Simulation summary

When N4 Sn2 Zr1 (R3m) is calculated with PBEsol, the K<sub>0</sub> is 186 GPa.

We ran PBEsol on C2 Hf3 N4 V3 (P3m1) and found that its K<sub>0</sub> is 283 GPa.

When F1 Hg1 Rb1 (P4/nmm) is calculated with PET-MAD-S 1.6 (machine-learned potential), the K<sub>0</sub> is 21 GPa.

We ran r2SCAN on As1 Bi1 Ca2 Mg1 (Cmc2<sub>1</sub>) and found that its K<sub>0</sub> is 41 GPa.

When Cd6 Hg1 Se3 Te4 (R3m) is calculated with MACE-MPA-0 (machine-learned potential), the K<sub>0</sub> is 36 GPa.

We ran HSE06 on Ca2 Ga1 Pd1 Rh1 (Imm2) and found that its K<sub>0</sub> is 69 GPa.

When Al1 F6 K2 (P-3m1) is calculated with SevenNet-l3i5 (machine-learned potential), the K<sub>0</sub> is 27 GPa.

When MoCu6Zn (P4/mmm) is calculated with MACE-MPA-0 (machine-learned potential), the K<sub>0</sub> is 139 GPa.

When barium selenite (P2<sub>1</sub>/m) is calculated with r2SCAN, the K<sub>0</sub> is 51 GPa.

When Bi2 Br2 Ca1 Cd1 S4 (C2/m) is calculated with PBEsol, the K<sub>0</sub> is 39 GPa.

When H5 K1 Na4 (R-3m) is calculated with PET-OMAD-S (machine-learned potential), the K<sub>0</sub> is 19 GPa.

We ran rVV10 on Pt1 S1 Te3 Ti1 (Pm) and found that its K<sub>0</sub> is 36 GPa.

Experimentally, MgSe (Fm-3m) has a bulk modulus of 62.8 GPa (powder, energy-dispersive X-ray diffraction under pressure). When magnesium selenide (Pmmn) is calculated with r2SCAN, the K<sub>0</sub> is 34 GPa.

When Au3 Te4 V1 (P-43m) is calculated with PBEsol, the K<sub>0</sub> is 29 GPa.

We ran PBEsol on Ag1 Au4 Zr1 (C2/m) and found that its K<sub>0</sub> is 154 GPa.

We ran PBEsol on Cu1 Ge1 Rh2 (Fm-3m) and found that its K<sub>0</sub> is 232 GPa.